Simulation summary

According to DD-PBE0, a Te atom occupying a S lattice site (site 2 of 2) in 4H-SnS2 (1/16 substitution) has a calculated largest spacing between adjacent energy levels near the Fermi level of 1.434 eV and a calculated energy separation between the highest filled and lowest empty states of 1.434 eV. In the lab, undoped SnS2 (4-layer polytype, P63mc) shows a band gap of 2.22 eV (optical absorption).
According to r2SCAN+rVV10, CsCuSe4 [P212121] has a calculated largest spacing between adjacent energy levels near the Fermi level of 1.332 eV and a calculated energy separation between the highest filled and lowest empty states of 1.332 eV.